Compound  Space group  System  experiment  Theory  Remark  Result
Fe₂Co  P3̄m1, no. 164  +3% biaxial strain in the (0001) plane, other dimensions held  -  r2SCAN  -  DOS within ~0.2 eV of EF 0.382 states/eV per atom; electron spin polarization in an energy window around EF -32.46 %; max. atomic spin moment ms 3.007 Bohr magnetons; strain energy per atom 28.27 meV/atom; half-trace of the in-plane stress tensor (compression negative) 12.43 GPa
Mg₂LaZn₄  I4/mmm, no. 139  -  -  r²SCAN+rVV10+SOC  -  DOS within ~0.2 eV of EF 0.389 states/eV per atom
CaPdGeSi₂  I4mm, no. 107  -  -  LDA  -  DOS within ~0.2 eV of EF 0.281 states/eV per atom
TaPtSe3Te  Cm  -2.4% biaxial strain in the (100) plane  -  r²SCAN+D3(BJ)  doubtful: the average over energy may be far from the value at the Fermi level itself, and can even change the other way  DOS within ~0.2 eV of EF 0.553 states/eV per atom
Au₃Cu  Pm3̄m, no. 221  -  -  HSE06  doubtful  DOS within ~0.2 eV of EF 0.286 states/eV per atom
TiAgAu  I4mm, no. 107  -  -  PBEsol  -  DOS within ~0.2 eV of EF 0.605 states/eV per atom; average Fermi velocity 2.135 10⁵ m/s; electron spin polarization in an energy window around EF 29.04 %; C11 162.1 GPa; C12 176.7 GPa; C13 112.8 GPa
CGe₄Si  P3m1, no. 156  -  -  optB88-vdW  -  DOS within ~0.2 eV of EF 0.077 states/eV per atom
L12 Mn₃Ge  -  -  ordered moment 0.87 μB (powder, for Mn, saturation magnetisation per Mn)  LAK  -  DOS within ~0.2 eV of EF 1.014 states/eV per atom; average Fermi velocity 3.609 10⁵ m/s; electron spin polarization in an energy window around EF -63.93 %; max. atomic spin moment ms 3.905 Bohr magnetons
Mg₂AgZn₂Hg  C2/m, no. 12  -  -  WC  -  DOS within ~0.2 eV of EF 0.266 states/eV per atom
PdAg  Pmmn, no. 59  -  -  PBEsol  -  DOS within ~0.2 eV of EF 0.582 states/eV per atom; average Fermi velocity 4.209 10⁵ m/s; direction-averaged Drude plasma frequency 5.244 eV; ⟨ρλ⟩ (orientational average) 10.52 10⁻¹⁶ Ω m²
La2Ag2Al  Immm  -  -  PBEsol+SOC  -  DOS within ~0.2 eV of EF 1.032 states/eV per atom
Ni₇Al  I4/mmm, no. 139  -0.75% biaxial strain in the (100) plane  -  PBEsol  -  DOS within ~0.2 eV of EF 1.274 states/eV per atom; electron spin polarization in an energy window around EF -67.82 %; max. atomic spin moment ms 0.473 Bohr magnetons; strain energy per atom 1.011 meV/atom; half-trace of the in-plane stress tensor (compression negative) -2.093 GPa
MnCo₂Ga₃  P4/mmm, no. 123  -1.2% biaxial strain in the (110) plane  -  HSE06  -  DOS within ~0.2 eV of EF 0.259 states/eV per atom; electron spin polarization in an energy window around EF -19.28 %; max. atomic spin moment ms 4.218 Bohr magnetons; strain energy per atom 14.70 meV/atom; half-trace of the in-plane stress tensor (compression negative) -5.188 GPa
Al₃Ga₂N₄As  R3m, no. 160  -  -  HSE12s  -  DOS within ~0.2 eV of EF 0.091 states/eV per atom
Ni2In-type dimagnesium silicide  -  -  -  LDA  -  DOS within ~0.2 eV of EF 0.398 states/eV per atom
IrRu  Pmmn, no. 59  -  -  PBEsol  -  DOS within ~0.2 eV of EF 0.881 states/eV per atom; direction-averaged Drude plasma frequency 9.559 eV; ⟨ρλ⟩ (orientational average) 4.182 10⁻¹⁶ Ω m²
La2ScAg  P4mm  -  -  SCAN  -  DOS within ~0.2 eV of EF 1.344 states/eV per atom; average Fermi velocity 2.831 10⁵ m/s
Ca₂Au₂PBi  P3m1, no. 156  at 4 GPa  -  MS1  -  DOS within ~0.2 eV of EF 0.102 states/eV per atom
HfZr₃C  Pm3̄m, no. 221  on the lattice of HfZr3O  -  BEEF-vdW  -  DOS within ~0.2 eV of EF 1.103 states/eV per atom
Sr₂AgZn  Fm3̄m, no. 225  -  -  PBEsol  -  DOS within ~0.2 eV of EF 0.806 states/eV per atom; average Fermi velocity 5.211 10⁵ m/s; Voigt–Reuss–Hill shear modulus 17.43 GPa; modulus of elasticity (Hill average) 44.07 GPa; C11 49.40 GPa; C12 21.92 GPa
ZrSi₂Ge  I4/mmm, no. 139  on the lattice of ZrGa2Ge  -  r²SCAN+rVV10  -  DOS within ~0.2 eV of EF 0.498 states/eV per atom; average Fermi velocity 6.308 10⁵ m/s
Sc₂Zr₂Ag  I4/mmm, no. 139  -  -  rev-vdW-DF2  -  DOS within ~0.2 eV of EF 1.336 states/eV per atom
ScNb₂Mg  P4/mmm, no. 123  -  -  BEEF-vdW  doubtful: the average over energy may be far from the value at the Fermi level itself, and can even change the other way  DOS within ~0.2 eV of EF 1.154 states/eV per atom
MnFe  Cmmm  -  -  PBEsol  doubtful  DOS within ~0.2 eV of EF 0.976 states/eV per atom; max. atomic spin moment ms 1.421 Bohr magnetons